First-principles data

We ran GGA-PBEsol on NbPS (space group Immm, orthorhombic) and found that its lattice parameter along the a axis is 3.396 Å, its b lattice parameter is 4.684 Å, its cell length c is 11.89 Å, its ρ is 5.476 g/cm3, its average nearest-neighbor distance ⟨dNN⟩ is 2.448 Å and its distance from phosphorus to the closest atom in its first coordination shell is 2.223 Å. Measurements on NbPS (Immm) find a = 3.438, b = 4.725, c = 11.88 Å (diffraction, on the paper's own axes) and a density of 5.29 g/cm³ (powder).

When C5Ta3W2 (space group R-3m, rhombohedral) (external pressure of 4 GPa) is calculated with r²SCAN, the lattice parameter along the a axis is 3.119 Å, the cell length c is 38.23 Å, the ρ is 15.01 g/cm3, the average nearest-neighbor distance ⟨dNN⟩ is 2.195 Å, the distance from tantalum to the closest atom in its first coordination shell is 2.212 Å and the distance from tantalum to the furthest atom in its first coordination sphere is 2.223 Å.

We ran GGA-PBEsol on GaIn2P3 (space group Imm2, orthorhombic) and found that its lattice parameter along the a axis is 4.043 Å, its b lattice parameter is 12.15 Å, its cell length c is 5.744 Å, its ρ is 4.618 g/cm3 and its average nearest-neighbor distance ⟨dNN⟩ is 2.420 Å.

When O3PbZr (space group Amm2, orthorhombic) (uniaxial strain ∥ [010]: -2%) is calculated with r²SCAN, the lattice parameter along the a axis is 4.160 Å, the b lattice parameter is 5.778 Å, the cell length c is 6.071 Å, the ρ is 7.885 g/cm3, the average nearest-neighbor distance ⟨dNN⟩ is 2.100 Å and the distance from lead to the closest atom in its first coordination shell is 2.365 Å. Measurements on O3PbZr (Amm2) find a = 4.134, b = 5.89, c = 5.897 Å (diffraction, on the paper's own axes). Measurements on unstrained O3PbZr (Pbam) find a density of 8.3 g/cm³.